Formula, Space group, System, Functional, Remark, Result, expt.
Co5IrW2, Amm2, -, DFT (LDA), -, magnetic moment 0.0 μB per atom, -
GaVCGe, P3m1, -, DFT-PBE, -, N(E) within ~0.2 eV of EF 0.562 states/eV per atom; DOS spin polarization near EF 5.29 %; largest on-site spin moment 1.163 μB, -
MoSe2Te2W, Pm, -, rev-vdW-DF2, -, mean atomic volume 23 Å³ per atom, -
WMoS2Se2, P3m1, +3% biaxial strain in the (0001) plane, GFN1-xTB (tight binding), -, mean atomic volume 19 Å³ per atom, -
RuCoNi, P3m1, -, WC, -, magnetic moment 0.5 μB per atom, -
CdO4Sn3, -, "nanosheet, uniaxial strain of +2% in the sheet plane, transverse to the shortest primitive vector", PW91, -, theoretical Eg 1.8 eV, -
PtRu9, P-6m2, -, DFT (LDA), -, N(E) within ~0.2 eV of EF 0.869 states/eV per atom, -
O12Sr4Ti3Zr, Pmmm, P = 6 GPa, PET-MAD-S 1.6 (machine-learned potential), -, mean atomic volume 12 Å³ per atom, -
Se4SnV, P3m1, -, DFT (LDA), -, N(E) within ~0.2 eV of EF 0.444 states/eV per atom; DOS spin polarization near EF 65.35 %; largest on-site spin moment 1.180 μB, -
10H-SZn, -, under uniaxial strain of -3% in the [1-100] direction, Stillinger-Weber (force field), -, mean atomic volume 20 Å³ per atom, "unstrained SZn (10-layer polytype, P63mc): volume 19.76 Å³/atom (diffraction)"
Se3SnSr, P6_3mc, -, DFT-r2SCAN, -, mean atomic volume 30 Å³ per atom, -
B2NP, P-3m1, -, rSCAN, -, N(E) within ~0.2 eV of EF 0.268 states/eV per atom; mean Fermi velocity ⟨vF⟩ 10.28 10⁵ m/s, -
Ge3Si, P-4m2, +1% uniaxial strain along [001], DFT-PBEsol, without LO-TO splitting, ω_max(Γ) 394 cm-1, -
Cd4HgMg3Se8, Pm, -, SevenNet-0 (machine-learned potential), -, B0 44 GPa, -
Hf3Se8Ti, -, "nanosheet, uniaxial strain of +1% in the sheet plane, transverse to the shortest primitive vector", rev-vdW-DF2, -, electron affinity (EA) 5.4 eV, -
wurtzite GeSi, -, -, Tersoff (force field), -, G_Hill 56.95 GPa; modulus of elasticity (Hill average) 140.0 GPa; energy relative to the Pmm2 phase 1.53 meV/atom, -
F6Li2Zr, P-31m, (0001) in-plane biaxial strain of +0.5%, DFT (LDA), doubtful, conduction-band effective mass 4.31 m0, -
As2Ga2In3P3, Imm2, -, DFT (LDA), doubtful: it includes the strain energy of another functional's geometry, formation enthalpy -0.2 eV/atom, -
CsCl-type CuTi, -, -, DFT-PBEsol, -, mean atomic volume 14 Å³ per atom, CuTi (P4/mmm): volume 14.08 Å³/atom (diffraction)
BrOV, -, "nanosheet, strained +4% along both in-plane axes", DFT-HSE06, -, largest on-site spin moment 1.569 μB, -
SeTeW, -, "nanosheet, strained +1% along both in-plane axes", DFT-PBEsol, -, minimum optical phonon frequency ω_min at the Γ point (imaginary modes negative) 139.3 cm-1, -
HgS2Zn, R3m, (0001) in-plane biaxial strain of +3%, DFT-PBE, -, theoretical direct band gap 0.338 eV, -
NiCoPtAl3, P4mm, on the lattice of RhCoPtAl3, DFT-PBE, -, magnetic moment 0.1 μB per atom, -
L10 IrV, -, -, WC, -, N(E) within ~0.2 eV of EF 1.071 states/eV per atom; mean Fermi velocity ⟨vF⟩ 4.523 10⁵ m/s, -